Q: What does SCAN+rVV10 give for RhSeSO8 (Cm, monoclinic) (8 GPa)?
A: The largest single-site spin moment (m_max) is 0.528 μB.

Task: estimate the HSE06 result for TiMoTaO6 (P-31c, trigonal) (uniaxially strained by +1.5% along [11-20]).
Answer: calculated VBM–CBM gap 1.6 eV

Q: What does MACE-MPA-0 (machine-learned potential) give for CrPt4Au3 (I4/mmm, tetragonal)?
A: The lowest q = 0 optical phonon frequency ν_opt (minus sign if imaginary) is 63.23 cm^-1.

Task: estimate the PET-OMat-S (machine-learned potential) result for SnNi2AuIn2 (Cmmm, orthorhombic).
Answer: lowest q = 0 optical phonon frequency ν_opt (minus sign if imaginary) 50.82 cm^-1

Q: What does TM give for Ba2SiS4 (Ama2)?
A: The harmonic mean of the directional hole effective masses is 1.315 m0.

Q: What does PBEsol give for URuAl5 (P4/mmm, tetragonal) (remark: not the ground state; without LO-TO splitting)?
A: The top zone-centre optical mode is 361 cm^-1.

Task: estimate the MACE-MPA-0 (machine-learned potential) result for MgGaF5 (C2/c) (-2.4% biaxial strain in the (100) plane).
Answer: volume per atom 12 Å³ per atom

As measured, K3AlF6 (tetragonal, I41/a) has a formation enthalpy of -3.4475 eV/atom (298 K).
Q: What does MS2 give for K3AlF6 (R-3, rhombohedral) (remark: doubtful: it includes the strain energy of another functional's geometry)?
A: The heat of formation is -3.1 eV per atom.

Task: estimate the r2SCAN result for B2 RhMn.
Answer: net magnetization 2.1 μB per atom

When unstrained ScF3 (Pm-3m) is measured, the density is 2.5 g/cm³.
Q: What does PBEsol give for ScF3 (Pm-3m, cubic) (uniaxially strained by -2% along [110])?
A: The ρ_calc is 2.606 g/cc, the average nearest-neighbor distance ⟨dNN⟩ is 2.010 Å, the min. Sc–1NN distance is 2.009 Å, the longest Sc bond length in the first coordination shell is 2.014 Å and the strain averaged over the two transverse directions is 0.780 %.

Measurements on unstrained Ni0.5Pt0.5 (alloy, Fm-3m) find an ordered moment of 0.28 μB (for Ni, magnetic diffuse neutron scattering).
Task: estimate the WC result for NiPt (Amm2, orthorhombic) (+1% strain along the [001] axis, no transverse cell relaxation).
Answer: average DOS within approximately ±0.2 eV of the Fermi level 1.706 states/eV per atom, degree of spin polarisation around EF -68.97 % and largest single-site spin moment (m_max) 0.833 μB

Q: What does LDA give for C18H22As2O4 (P-1) (remark: doubtful: it includes the strain energy of another functional's geometry)?
A: The heat of formation is -0.2 eV per atom.